Crystal; Space group; System; Theory; Remark; Result; measured
WVTi; P4/nmm; -; vdW-DF2; -; average volume per atom 16.2 Å3/atom; -
Ta2C; P-31m; -; SG4; -; density of states N(E) averaged over approximately EF ± 0.2 eV 0.355 states/eV per atom; -
C54 TiSi2; Fddd; +2.4% uniaxial strain along [100]; rSCAN; -; density of states N(E) averaged over approximately EF ± 0.2 eV 0.342 states/eV per atom; -
Nb2S; P4/nmm; +3% strain along [110], no Poisson relaxation; HSEsol; -; calculated Eg 0.00 eV; -
Ti3MoCo2; P4/mmm; -; SevenNet-0 (machine-learned potential); -; highest Gamma-point phonon wavenumber of the calculated cell 221.5 cm-1; -
CuPtF6; R-3; -2% uniaxial strain along [0001]; SevenNet-0 (machine-learned potential); -; "strain energy 0.550 meV/atom; σ (uniaxial, tension positive) -0.664 GPa"; -
TiAgNaRb2Te4; C222; -; DFT-PBEsol; -; "harmonic mean of the directional hole effective masses 0.624 mₑ; G_Hill 7.46 GPa; E_VRH 19.35 GPa; Poisson's ratio from the Hill-averaged bulk and shear moduli 0.297; speed of sound (longitudinal, polycrystalline) 2.423 km s⁻¹"; -
CdHg4S3Se2; I4mm; -; DFT-r2SCAN; -; density of states N(E) averaged over approximately EF ± 0.2 eV 0.368 states/eV per atom; -
AlGa2In2Sb5; R3m; -; DFT-PBEsol; -; "G_Hill 24.39 GPa; E_VRH 62.46 GPa; elastic modulus C11 82.77 GPa; elastic modulus C12 32.01 GPa; elastic modulus C13 26.57 GPa; elastic modulus C33 91.22 GPa"; -
NbPtAl2; P4/mmm; +0.75% uniaxial strain along [001]; DFT-HSE06; -; average volume per atom 15.5 Å3/atom; -
Pd2B; Pnnm; +1% axial strain in the [001] direction; DFT-r2SCAN; -; average volume per atom 12.7 Å3/atom; unstrained Pd2B (Pnnm): volume 12.47 Å³/atom (diffraction)
GaIn3YN5; R3m; -; DFT-r2SCAN; -; "D_calc 6.234 g cm⁻³; mean nearest-neighbour distance 2.109 angstrom; length of lattice vector a 3.504 angstrom; length of lattice vector c 43.07 angstrom; Y-site bond length averaged over the 4 nearest neighbours 2.214 angstrom"; -
Al2GaP2As; I-4m2; +4.5% strain along [110], no Poisson relaxation; PBEsol+D3; -; calculated Eg^dir 1.420 eV; -
TaLu3N4; Cmmm; -; PET-OMAD-S (machine-learned potential); without LO-TO splitting; top zone-centre optical mode 649 cm-1; -
Zn4CaSe4Te; Imm2; -; WC; -; formation energy from the elements -0.75 eV atom⁻¹; -
wurtzite AlAs; -; -3.6% axial strain in the [0001] direction; DFT-r2SCAN; -; average volume per atom 22.4 Å3/atom; unstrained AlAs (F-43m): volume 22.67 Å³/atom (diffraction)